DFT results

- C<sub>6</sub>H<sub>6</sub>N<sub>2</sub>O<sub>2</sub>Te [P-1, No. 2], P = 2 GPa: r²SCAN+D3(BJ) V/N 10.1 Å3/atom
- SrHg<sub>2</sub>Ga<sub>2</sub> [P4/nmm, No. 129], keeping the SrAu<sub>2</sub>Ga<sub>2</sub> lattice: DFT-PBEsol DOS near E<sub>F</sub> (about ±0.2 eV) 0.341 states/eV per atom
- C<sub>4</sub>H<sub>4</sub>Cl<sub>2</sub>HgN<sub>2</sub> [C2/c, No. 15]: DFT (LDA) V/N 12.0 Å3/atom
- KNaSrCaI<sub>6</sub> [R3, No. 146]: MACE-MPA-0 (machine-learned potential) Hill shear modulus 5.14 GPa, Young's modulus (Voigt–Reuss–Hill average) 13.77 GPa, elastic constant C<sub>11</sub> 20.42 GPa, elastic constant C<sub>12</sub> 10.72 GPa, elastic constant C<sub>13</sub> 11.67 GPa, elastic constant C<sub>33</sub> 19.18 GPa
- Sc<sub>6</sub>ZrNb [Pmm2, No. 25]: DFT-PBEsol V/N 22.2 Å3/atom
- sodium orthophosphate (Na<sub>3</sub>PO<sub>4</sub>) [Pnma, No. 62]: MACE-MPA-0 (machine-learned potential) enthalpy of formation -2.32 eV atom⁻¹ [experiment: Na3PO4 (P-421c): formation enthalpy -1917.4 kJ/mol (298 K)]
- Ta<sub>5</sub>Cu<sub>3</sub> [P4/mmm, No. 123]: DFT-PBEsol V/N 15.4 Å3/atom
- ZrPtGe [Pnma], +1% biaxial strain in the (001) plane: AM05 calculated VBM–CBM gap 0.00 eV
- CsNaOsO<sub>4</sub> [I-4, No. 82], uniaxially strained by -1% along [001]: hybrid DFT (HSE06) calculated VBM–CBM gap 2.40 eV
- NbCo<sub>3</sub> [R-3m, No. 166]: DFT (r2SCAN) DOS near E<sub>F</sub> (about ±0.4 eV) 0.897 states/eV per atom
- Sc<sub>4</sub>SiGeO<sub>10</sub> [I-4m2, No. 119], +1.5% [110]/[001] shear strain: DFT-PBEsol strain energy 0.749 meV/atom, shear stress σ<sub>s</sub> 1.254 GPa
- inverse perovskite LiSrH3 [Pm-3m]: LDA (VWN) calculated direct gap E<sub>g</sub>,dir 2.558 eV
- Y<sub>3</sub>Ru<sub>2</sub>In [P4/mmm, No. 123]: hybrid DFT (HSE06) DOS near E<sub>F</sub> (about ±0.2 eV) 0.416 states/eV per atom, Hill shear modulus 49.15 GPa, Young's modulus (Voigt–Reuss–Hill average) 125.1 GPa, elastic constant C<sub>11</sub> 182.4 GPa, elastic constant C<sub>12</sub> 44.38 GPa, elastic constant C<sub>13</sub> 62.06 GPa
- Rb<sub>4</sub>MoS<sub>4</sub> [P-43m, No. 215], +2.4% [110]/[001] shear strain: WC total magnetic moment per atom 0.22 μB per atom
- hexagonal close-packed yttrium: DFT (r2SCAN) V/N 33.5 Å3/atom [experiment: volume 33.01 Å³/atom (diffraction)]
- HfZr<sub>2</sub>Se<sub>6</sub> [P-31c, No. 163]: rev-vdW-DF2 (remark: doubtful: the gap is so narrow that the bands may be inverted) hole eff. mass (directional harmonic avg.) 0.280 m_e